Measurements on VTe2 (C2/m) find a volume of 24.47 Å³/atom (diffraction). rev-vdW-DF2 predicts that vanadium ditelluride (space group P-6m2, hexagonal) has an average volume per atom of 26.0 Å3/atom.

r²SCAN gives Ti3HfCN3 (space group P4/mmm) (+1.5% uniaxial strain along [110]) an average volume per atom of 10.4 Å3/atom.